With DFT-r2SCAN, we obtain for CoPt5 (space group Cmmm) a largest local moment of 2.32 Bohr magnetons, a μ_0M of 0.47 T, a Fermi-level spin polarization magnitude of 4 % and an energy gain of the FM state over the most stable alternative spin configuration of 14 meV per magnetic atom.
Calculations on Zn7Pt(O2)8 (space group R-3) with DFT-r2SCAN yield a largest local moment of 1.16 Bohr magnetons, a μ_0M of 0.00 T and an energy gain of the FM state over the most stable alternative spin configuration of -1 meV per magnetic atom.
Calculations on FeAlO(PO4) (space group P21/c) with r2SCAN+U (remark: the magnetic order is undecided) yield a largest local moment of 3.41 Bohr magnetons, a μ_0M of 0.00 T and an energy gain of the FM state over the most stable alternative spin configuration of 0.0 meV per magnetic atom.
Calculations on MnCoAl5 (space group Cmcm) with DFT-r2SCAN yield a largest local moment of 2.47 Bohr magnetons, a μ_0M of 0.00 T, a Fermi-level spin polarization magnitude of 0.00 % and an energy gain of the FM state over the most stable alternative spin configuration of -14 meV per magnetic atom.
With DFT-r2SCAN, we obtain for CoRu3 (space group P63/mmc) a largest local moment of 1.34 Bohr magnetons, a μ_0M of 0.00 T, a Fermi-level spin polarization magnitude of 0.00 % and an energy gain of the FM state over the most stable alternative spin configuration of -36 meV per magnetic atom.
Calculations on Y24Al7RuO48 (space group Cm) with DFT-r2SCAN (remark: the magnetic order is undecided) yield a largest local moment of 2.51 Bohr magnetons, a μ_0M of 0.06 T and an energy gain of the FM state over the most stable alternative spin configuration of 0.0 meV per magnetic atom.
Calculations on trirutile iron tellurate with r2SCAN+U yield a largest local moment of 4.02 Bohr magnetons, a μ_0M of 0.00 T and an energy gain of the FM state over the most stable alternative spin configuration of -85 meV per magnetic atom. Measurements on it find an ordered moment of 4.2 μB (tetragonal, for Fe, neutron diffraction).
Calculations on FeTaSe3 (space group P21/m) with r2SCAN+rVV10 yield a largest local moment of 2.70 Bohr magnetons, a μ_0M of 0.00 T, a Fermi-level spin polarization magnitude of 0.00 % and an energy gain of the FM state over the most stable alternative spin configuration of -140 meV per magnetic atom.
With r2SCANh, we obtain for Ag8Zn4MnSc3F28 (space group Pm) (remark: the magnetic order is undecided) a largest local moment of 3.29 Bohr magnetons and a μ_0M of 0.08 T.
Calculations on SrCa3Ni4(SO4)8 (space group C2) with r2SCAN+U yield a largest local moment of 1.74 Bohr magnetons, a μ_0M of 0.00 T and an energy gain of the FM state over the most stable alternative spin configuration of -2 meV per magnetic atom.
With DFT-HSE06, we obtain for melilite-type Ba2MnGe2O7 a largest local moment of 4.08 Bohr magnetons, a μ_0M of 0.00 T and an energy gain of the FM state over the most stable alternative spin configuration of -2 meV per magnetic atom.
Calculations on Ag2MoBr6 (space group R-3) with r2SCAN+rVV10 yield a largest local moment of 1.78 Bohr magnetons, a μ_0M of 0.10 T and an energy gain of the FM state over the most stable alternative spin configuration of 34 meV per magnetic atom.
Calculations on La5Pt2O12 (space group C2/m) with r2SCAN+rVV10 (remark: the magnetic order is undecided) yield a largest local moment of 0.17 Bohr magnetons, a μ_0M of 0.04 T and an energy gain of the FM state over the most stable alternative spin configuration of 0.0 meV per magnetic atom.
With r2SCANh, we obtain for GaTi15O32 (space group P-4m2) a largest local moment of 0.17 Bohr magnetons and a μ_0M of 0.02 T.
Calculations on Zr15WO32 (space group P1) with DFT-r2SCAN (remark: the magnetic order is undecided) yield a largest local moment of 0.87 Bohr magnetons, a μ_0M of 0.04 T and an energy gain of the FM state over the most stable alternative spin configuration of 0.0 meV per magnetic atom.
Calculations on La2IrO6 (space group P212121) with DFT-r2SCAN yield a largest local moment of 1.10 Bohr magnetons, a μ_0M of 0.00 T and an energy gain of the FM state over the most stable alternative spin configuration of -17 meV per magnetic atom.
Calculations on gamma-nickel orthosilicate with r2SCAN+U+rVV10 yield a largest local moment of 1.70 Bohr magnetons, a μ_0M of 0.00 T and an energy gain of the FM state over the most stable alternative spin configuration of -2 meV per magnetic atom. When Ni2SiO4 (Pnma) is measured, the ordered moment is 2.03 μB (for Ni, 2 K, neutron powder diffraction).
Calculations on La5Sn2Ge (space group Pbam) with r2SCAN+rVV10 (remark: the magnetic order is undecided) yield a largest local moment of 0.36 Bohr magnetons, a μ_0M of 0.12 T and a Fermi-level spin polarization magnitude of 40 %.
Calculations on Cu4MnTe4 (space group I-42m) with DFT-r2SCAN yield a largest local moment of 4.02 Bohr magnetons, a μ_0M of 0.20 T, a Fermi-level spin polarization magnitude of 31 % and an energy gain of the FM state over the most stable alternative spin configuration of 31 meV per magnetic atom.
With DFT-r2SCAN, we obtain for Na3Mn2SbO6 (space group C2/m) a largest local moment of 4.21 Bohr magnetons, a μ_0M of 0.00 T and an energy gain of the FM state over the most stable alternative spin configuration of -30 meV per magnetic atom.
With r2SCAN+D4, we obtain for PtV2S7 (space group C2/m) a largest local moment of 0.29 Bohr magnetons, a μ_0M of 0.01 T and a Fermi-level spin polarization magnitude of 8 %.
With DFT-r2SCAN, we obtain for MnFe3Al4 (space group I4/mmm) a largest local moment of 3.19 Bohr magnetons, a μ_0M of 0.65 T, a Fermi-level spin polarization magnitude of 29 % and an energy gain of the FM state over the most stable alternative spin configuration of -131 meV per magnetic atom.
With DFT-r2SCAN, we obtain for Mg5Tc2 (space group P63/mmc) a largest local moment of 1.06 Bohr magnetons, a μ_0M of 0.00 T, a Fermi-level spin polarization magnitude of 0.00 % and an energy gain of the FM state over the most stable alternative spin configuration of -30 meV per magnetic atom.
Calculations on EuInN (space group Cmcm) with DFT-r2SCAN yield a largest local moment of 6.57 Bohr magnetons, a μ_0M of 1.42 T, a Fermi-level spin polarization magnitude of 79 % and an energy gain of the FM state over the most stable alternative spin configuration of 22 meV per magnetic atom.